According to PBE, LaY4N5 (R-3m) has a mean atomic volume of 15.5 Å3/atom. At the PBE level, ordered Sn0.5Ge0.5 (F-43m) shows a mean atomic volume of 30.0 Å3/atom. According to BLYP, Pb2MoWO8 (I-4) has a mean atomic volume of 16.4 Å3/atom. According to PET-OMAD-S (machine-learned potential), MgHgZn3S5 (R3m) has a mean atomic volume of 21.0 Å3/atom. At the optB88-vdW level, ordered Hf0.5Zr0.5S2 (C2/m) shows a mean atomic volume of 22.2 Å3/atom. According to PBEsol, Ga3BP4 (P-43m) has a mean atomic volume of 17.7 Å3/atom. According to MS2, Ba2BiPbO6 (C2/m) has a mean atomic volume of 16.2 Å3/atom. As measured, RhGe (Pnma) has a volume of 15.01 Å³/atom (diffraction). At the PBEsol level, B20 RhGe (P213) shows a mean atomic volume of 14.4 Å3/atom. At the PBE level, Ge2Sb2Te5 (Cm) shows a mean atomic volume of 32.2 Å3/atom. According to r2SCAN, Fe4Co3Pt (P4/mmm) has a mean atomic volume of 12.2 Å3/atom. Experimentally, CdCN2 (R-3m) has a volume of 13.10 Å³/atom (diffraction). At the PET-MAD-S 1.6 (machine-learned potential) level, cadmium cyanamide (C2/m) shows a mean atomic volume of 13.2 Å3/atom. According to MACE-MPA-0 (machine-learned potential), ScInSi2O7 (C2) has a mean atomic volume of 12.2 Å3/atom. At the PET-MAD-S 1.6 (machine-learned potential) level, Si5C3 (Cm) shows a mean atomic volume of 12.5 Å3/atom. According to PET-OMAD-S (machine-learned potential), ordered PtSi0.5Ge0.5 (Pmc2_1) has a mean atomic volume of 15.5 Å3/atom. Experiment gives MgHg2 (I4/mmm) a volume of 21.60 Å³/atom (diffraction). According to PBE, MgHg2 (I4/mmm) has a mean atomic volume of 22.8 Å3/atom. In experiments on RbAuI3 (C2/m), the volume is 40.85 Å³/atom (295 K, diffraction). According to PET-OMat-S+D3(BJ) (machine-learned potential), RbAuI3 (C2/m) has a mean atomic volume of 39.7 Å3/atom. According to PBE, BaTiTe3 (P63/mmc) has a mean atomic volume of 32.3 Å3/atom. At the PET-OMat-S (machine-learned potential) level, hexagonal Pd2Ge shows a mean atomic volume of 15.4 Å3/atom. In experiments on AgBiS2 (P-3m1), the volume is 22.79 Å³/atom (diffraction). At the PET-OMat-S (machine-learned potential) level, silver bismuth sulfide (R-3m) shows a mean atomic volume of 22.6 Å3/atom. At the PBE+D3(BJ) level, HfVS4 (C2/m) shows a mean atomic volume of 19.0 Å3/atom. At the PET-MAD-S 1.6 (machine-learned potential) level, HfSiC2 (R3m) shows a mean atomic volume of 13.1 Å3/atom. At the SevenNet-0 (machine-learned potential) level, WMo2Si6 (C222) shows a mean atomic volume of 13.6 Å3/atom. Experimentally, TiO2 (P42/mnm) has a volume of 10.39 Å³/atom (300 K, diffraction). According to PBE, titanium dioxide(B) (C2/m) has a mean atomic volume of 12.2 Å3/atom. At the AM05 level, AgAsO2 (C2) shows a mean atomic volume of 16.7 Å3/atom. In the lab, BiVO4 (I41/amd) shows a volume of 14.63 Å³/atom (diffraction). At the PBEsol level, tetragonal zircon BVO shows a mean atomic volume of 14.3 Å3/atom. In the lab, LiO (P63/mmc) shows a volume of 8.47 Å³/atom (diffraction). At the PBEsol level, hexagonal lithium peroxide (P6_3/mmc) shows a mean atomic volume of 8.0 Å3/atom. According to PBE, Hg2Zn3Te3Se2 (Cm) has a mean atomic volume of 30.0 Å3/atom. At the Stillinger-Weber (force field) level, Cd2Zn2SSe3 (Pm) shows a mean atomic volume of 24.4 Å3/atom. According to PBEsol, RbW2O6 (Fd-3m) has a mean atomic volume of 15.3 Å3/atom. According to PBE, germanium diselenide (Fdd2) has a mean atomic volume of 34.2 Å3/atom. According to PBE, HfNi2Si2 (I4/mmm) has a mean atomic volume of 13.6 Å3/atom. According to MACE-MPA-0 (machine-learned potential), LaSi2NbO8 (I-4m2) has a mean atomic volume of 12.3 Å3/atom.